DFT results

1. (11-20) silicon-XII surface, slab thickness 16.5 Å, H-passivated: DFT-LDA electron affinity (EA) 4.26 eV
2. ordered Cd0.5Zn0.5O, slab model of the (11-20) surface, ≈8-Å-thick layer with the outermost Cd substituted by Hg, indices in the ordered crystal's lattice basis: DFT (PBE) electron affinity (EA) 4.95 eV
3. C (space group Fd-3m), (111) surface, 6.2 Å film, hydrogen-capped: HSE03 electron affinity (EA) 0.76 eV
4. (010) orthorhombic SnGeSi4 surface (space group Imm2, orthorhombic), slab thickness 6.0 Å, H-passivated: DFT (PBEsol) electron affinity (EA) 3.26 eV
5. Cd2ZnS2Se (space group P3m1), (11-20) surface, 8.3 Å film: DFT-LDA electron affinity (EA) 4.62 eV
6. AgCuIn2S4 (space group I-4), (100) surface, 14.0 Å film: PBE+D3(BJ) electron affinity (EA) 4.12 eV
7. antifluorite Mg2Sn (space group Fm-3m), (111) surface, 15.7 Å film: r²SCAN+rVV10 electron affinity (EA) 3.03 eV
8. (110) zincblende gallium antimonide surface, 4.4 Å thick: HSE06 hybrid DFT electron affinity (EA) 3.65 eV; vs measured: electron affinity 4.06 eV (single crystal, (110) face, photoelectric threshold minus gap)
9. MoSSe (space group P-3m1), sheet, 1 layer: vdW-DF-cx (remark: doubtful) electron affinity (EA) 4.36 eV
10. (010) monoclinic ordered Ba0.5Sr0.5FI surface (space group P21/m, monoclinic), 9.1 Å thick: DFT (PBEsol) electron affinity (EA) 1.76 eV
11. (11-20) rhombohedral Sc2Ni2SnTe surface (space group R3m, rhombohedral), 4.3 Å thick: DFT-LDA electron affinity (EA) 3.70 eV
12. (101) tetragonal indium monotelluride surface (space group I4/mcm, tetragonal), 8.1 Å thick: HSEsol electron affinity (EA) 3.96 eV
13. (11-20) rhombohedral ordered In0.4Al0.6P0.4As0.6 surface (space group R3m, rhombohedral), 4.0 Å thick: DFT-LDA electron affinity (EA) 3.95 eV
14. MgTe, (10-10) film, about 12 Å thick, with Se for the outermost Te: PBE+D3+SOC electron affinity (EA) 3.34 eV
15. SiGe5 (space group I-4m2), (100) surface, 4.0 Å film, hydrogen-capped: r2SCAN meta-GGA electron affinity (EA) 2.80 eV
16. δ-gallium(II) selenide, atomically thin sheet, 3-layer stack: PBE+D4 electron affinity (EA) 4.17 eV; vs measured: GaSe (phase not stated): electron affinity 3.35 eV
17. monoclinic NbMoReS6 (space group Cm, monoclinic), atomically thin sheet, 2-layer stack: PBE+D3(BJ) (remark: doubtful) electron affinity (EA) 4.46 eV
18. (010) monoclinic yttrium scandate surface (space group P21/m, monoclinic), 5.6 Å thick: WC electron affinity (EA) 0.80 eV
19. alpha-germanium monosulfide, atomically thin sheet, 2-layer stack: DFT (PBEsol) electron affinity (EA) 3.54 eV; vs measured: GeS (Pnma): electron affinity 4.11 eV (photoemission ionisation energy minus band gap)
20. CdGeN2 (space group P3m1), (11-20) surface, 8.2 Å film: WC electron affinity (EA) 4.86 eV
21. (110) chalcopyrite silver indium telluride surface, 9.1 Å thick: DFT (PBE) electron affinity (EA) 4.18 eV
22. (110) cubic caesium hexafluorosilicate surface (space group Fm-3m, cubic), 12.5 Å thick: vdW-DF2 electron affinity (EA) 1.47 eV
23. (11-20) rhombohedral MgPbSSe surface (space group R3m, rhombohedral), 8.1 Å thick: DFT (PBEsol) electron affinity (EA) 3.34 eV
24. chloromagnesite (magnesium dichloride), atomically thin sheet, 1 layer thick: PBE+D3(BJ) electron affinity (EA) 2.17 eV